Simulation summary

AlZnCuCa in No. 160 by DFT (r2SCAN) => lattice constant a 4.255 Å, lattice constant c 15.35 Å, density 4.058 g/cm³, mean distance to the nearest neighbour 2.600 Å, shortest distance between two atoms 2.460 Å
tetragonal silver indium sulfide, Nb dopant on an Ag site, 1/8 substitution by DFT (r2SCAN) => lattice constant a 5.919 Å, lattice constant c 11.39 Å, mean distance from the doped site to its 4 nearest neighbours 2.383 Å, change in volume per atom 1.313 %
Al3Sc9O2 in No. 164 by DFT (PBEsol) => lattice constant a 6.166 Å, lattice constant c 7.558 Å
Ta2Ga in I4/mmm by DFT (r2SCAN) => lattice constant a 3.415 Å, lattice constant c 8.754 Å, density 14.04 g/cm³, mean distance to the nearest neighbour 2.814 Å, mean distance from Ta to its 10 nearest neighbours 2.842 Å
iridium diselenide in No. 62 by DFT (r2SCAN) => lattice constant a 21.14 Å, lattice constant b 3.763 Å, lattice constant c 5.980 Å; vs lab value: a = 20.94, b = 3.74, c = 5.93 Å (diffraction, on the paper's own axes)
LiNbO3-type zinc metagermanate, Si dopant on a Zn site, 1/8 substitution by DFT (r2SCAN) => lattice constant a 4.983 Å, lattice constant c 13.73 Å, mean distance from the doped site to its 3 nearest neighbours 1.801 Å, change in volume per atom 3.813 %
cubic Y2O3 in Ia-3, Ru substituting for Y (site 1 of 2), 1 in 16 by DFT (r2SCAN) => lattice constant a 10.55 Å, mean distance from the doped site to its 6 nearest neighbours 2.141 Å, change in volume per atom -1.808 %
GaIn6 in No. 12, Cd dopant on an In site (next to 2 Ga and 10 In), 1/24 substitution by DFT (PBEsol) => lattice constant a 9.920 Å, lattice constant b 4.829 Å, lattice constant c 7.169 Å, mean distance from the doped site to its 12 nearest neighbours 3.235 Å, change in volume per atom -0.741 %
GaBP2 in Pmc21 by DFT (r2SCAN) => lattice constant a 3.474 Å, lattice constant b 6.175 Å, lattice constant c 5.822 Å
VTa2O6 in No. 136 by DFT (r2SCAN) (remark: not the ground state) => lattice constant a 4.774 Å, lattice constant c 9.105 Å, density 8.145 g/cm³, mean distance to the nearest neighbour 1.996 Å, shortest distance between two atoms 1.976 Å; vs lab value: a = 4.758, c = 9.159 Å (trirutile)
Co5Ir4 in No. 139 by DFT (r2SCAN) => lattice constant a 7.824 Å, lattice constant c 3.668 Å, density 15.73 g/cm³, mean distance to the nearest neighbour 2.538 Å, shortest distance between two atoms 2.465 Å
GaIn2AsSb2 in No. 119 by DFT (r2SCAN) => lattice constant a 4.432 Å, lattice constant c 18.83 Å